First-principles data

beta-Ga2O3 (space group C2/m); PBEsol, at 300 K with vibrations; PBEsol volume at 300 K including vibrational effects: 10.66 Å3/atom; vs experiment: volume = 10.44 Å³/atom (273 K, diffraction)
YCoC (space group P4₂/mmc, #131); PBEsol, at 300 K with vibrations; PBEsol volume at 300 K including vibrational effects: 14.73 Å3/atom